| compound | space group | method | atomic volume [Å³ per atom] | observed |
|---|---|---|---|---|
| orthorhombic Al20 Ni1 O48 Y11 | F222 | r²SCAN | 10.7 | - |
| tetragonal Ga1 O3 Si1 | I41/a | r²SCAN | 15.7 | - |
| rhombohedral N8 Y5 Zr3 | R-3m | DFT-LDA | 12.9 | - |
| monoclinic Nb3 O9 Sc1 | C2/c | PBE0 | 18.8 | - |
| DyVO3 | Pnma | r²SCAN | 11.2 | - |
| SnMoO4 | Cmmm | r²SCAN | 11.8 | - |
| tetragonal Mg1 N2 Sr2 | I4/mmm | r²SCAN | 20.1 | - |
| tetragonal Al1 Cu2 Ga1 Se4 | I-4 | HSE06+D3 | 21.1 | - |
| SrAg2GeS4 | I222 | r2SCAN+rVV10 | 22.2 | - |
| chalcopyrite AgAlSe2 | I-42d | r²SCAN | 24.6 | volume 23.83 Å³/atom (diffraction) |
| tetragonal Ag7 Li1 Nb4 O24 Ta4 | I4mm | HSE | 12.4 | - |
| monoclinic Al15 As8 Bi8 Rh1 | C2 | r2SCANh | 26.6 | - |
| trigonal Fe3 Si2 V1 | P-3m1 | r²SCAN | 10.8 | - |
| TaSn2 | P6222 | r²SCAN | 20.6 | TaSn2 (Fddd): volume 22.04 Å³/atom (diffraction) |
| Cr11Si24S | F222 | r2SCANh | 11.7 | - |
| CuAu-ordered AgInSe2 | - | r²SCAN | 28.0 | AgInSe2 (I-42d): volume 27.00 Å³/atom (diffraction) |